Calculated properties

HSE06+BSE gives GaN₂Y (P3̄m1, no. 164) a refractive index at 589 nm with excitons of 2.787. BLYP+D3(BJ) predicts that AgAl₄Au₃O₈ (R3̄m, no. 166) has a volume of 11.4 Å³/atom. GGA-PBEsol gives CaLaScCu6 (P6/mmm) a density of 6.300 g/cm³, a mean distance to the nearest neighbour of 2.590 Å, a lattice constant a of 7.314 Å, a lattice constant c of 6.887 Å and a mean distance from the Sc site to its 12 nearest neighbours of 2.948 Å. vdW-DF3-opt2 gives N₂SSeTeY₄ (P1̄, no. 2) (ordering with P1̄ symmetry, 80% of pairs unlike) a hole mass (harmonic mean over directions) of 0.470 m_e. GGA-PBEsol gives Cu₂NbSn₄Zr (Cm, no. 8) (at 16 GPa) a density of states within about 0.4 eV of the Fermi level of 0.299 states/eV per atom. GGA-PBEsol predicts that luzonite (AsCu₃S₄) (at 6 GPa) has a volume of 16.8 Å³/atom. In the lab, AsCu3S4 (Pmn21) at ambient pressure shows a volume of 18.27 Å³/atom (diffraction). HSE06+D3 gives C₄O₂Te₄ (P2₁/c, no. 14) a mean electron effective mass of 1.81 m_e. r²SCAN predicts that Ti5Sn (Cmmm) has a shear modulus (Hill average) of 59.56 GPa, a Young's modulus (Hill average) of 152.9 GPa, a Poisson's ratio (Hill average) of 0.283, a longitudinal speed of sound in a polycrystal of 5.948 km/s, a transverse speed of sound in a polycrystal of 3.270 km/s and an elastic Debye temperature of 415.7 K. GGA-PBEsol predicts that Br₄Cl₂Cs₂Ru (I4/mmm, no. 139) has a volume of 31.3 Å³/atom. LDA predicts that C₄H₆N₄O₃Se₂ (P1̄, no. 2) has a computed band gap of 3.06 eV. r²SCAN gives Mg₃ScTe₄ (Cmmm, no. 65) a density of states within about 0.2 eV of the Fermi level of 0.532 states/eV per atom. rMS-RPBEl predicts that Ge₂W (I4/mmm, no. 139) has a volume of 15.1 Å³/atom. GGA-PBEsol predicts that O₅Os₂P (I4₁/amd, no. 141) has a volume of 11.5 Å³/atom. r²SCAN gives zinc-blende GaSb (F-43m) a Vickers hardness (empirical estimate) of 5.136 GPa, a longitudinal speed of sound in a polycrystal of 4.237 km/s, a transverse speed of sound in a polycrystal of 2.484 km/s and an elastic Debye temperature of 267.4 K. Experiment gives GaSb (F-43m) a microindentation hardness of 4.48 GPa, a longitudinal speed of sound of 4.3 km/s, a transverse speed of sound of 2.52 km/s and a Debye temperature of 270 K (ZnS type). LDA gives AsNi₂O₈Sb (Imm2, no. 44) (remark: doubtful: it includes the strain energy of another functional's geometry) a formation energy of -1.18 eV/atom. HSE06 gives MnCoB2 (Pmc21) (at 6 GPa) (remark: doubtful: the cell isn't fully relaxed) a volume of 8.4 Å³/atom. r²SCAN predicts that Co₂FeSn (P4/mmm, no. 123) (+0.8% biaxial strain parallel to (001)) has a density of states within about 0.2 eV of the Fermi level of 0.226 states/eV per atom, a mean Fermi velocity of 6.862 10⁵ m/s, a spin polarisation near the Fermi level of 27.82 %, a largest spin moment on one atom of 3.171 μB, an energy relative to the unstrained cell of 1.226 meV/atom and a mean in-plane stress, positive in tension of 1.947 GPa. r²SCAN predicts that AsIn₆P₄Sb (P3m1, no. 156) (at 6 GPa) has a change in volume of -7.938 %. GGA-PBEsol predicts that Co₃Fe₂Pt (P3̄m1, no. 164) has a density of states within about 0.2 eV of the Fermi level of 0.874 states/eV per atom, a spin polarisation near the Fermi level of -51.41 % and a largest spin moment on one atom of 2.648 μB. r²SCAN predicts that Sn2AsP (Amm2) has a density of states within about 0.4 eV of the Fermi level of 0.249 states/eV per atom. HSE06+D3(BJ) gives C₂₂H₁₂N₂O₂S (P1̄, no. 2) (remark: doubtful) a hole mass (harmonic mean over directions) of 5.904 m_e. HSE06 gives Sn2TaSe4Te2 (P3m1) (remark: doubtful: it includes the strain energy of another functional's geometry) a formation energy of -0.20 eV/atom. v2-sregTM gives Al₅Co₄Cu (R3̄m, no. 166) a density of states within about 0.2 eV of the Fermi level of 0.585 states/eV per atom. GGA-PBEsol gives MoNb₁₂W₃ (I4/mmm, no. 139) a volume of 16.9 Å³/atom. AM05 predicts that MgS₅Sr₄ (I4/mmm, no. 139) has a hole mass (harmonic mean over directions) of 0.612 m_e. vdW-DF-cx predicts that Ir₅MnTi₂ (Amm2, no. 38) has a net magnetic moment of 0.37 μB/atom. r²SCAN predicts that Ti2W3Ni (C2) (at 8 GPa) has a volume of 14.9 Å³/atom. r²SCAN gives AlGaO₃ (C2/c, no. 15) (-0.8% biaxial strain parallel to (001)) a lattice constant a of 9.273 Å, a lattice constant b of 8.411 Å, a lattice constant c of 5.031 Å, a density of 4.944 g/cm³, a mean distance to the nearest neighbour of 1.841 Å and a shortest distance from Ga to its first shell of neighbours of 1.812 Å. HSE03 predicts that Fe₈MnNi₃ (Pmmm, no. 47) (at 2.5 GPa) has a net magnetic moment of 2.54 μB/atom. SCAN+rVV10 predicts that MnC4N6 (P42/mnm) (remark: not the ground state) has a mean electron effective mass of 1.22 m_e. M06-SX predicts that C₂Ga₄SSe (I4̄, no. 82) (constrained to the Al₄C₂SSe lattice) has a computed smallest direct gap of 2.286 eV and a hole mass (harmonic mean over directions) of 0.322 m_e. r²SCAN predicts that Ag8Ga (I4/mmm) has a volume of 17.1 Å³/atom.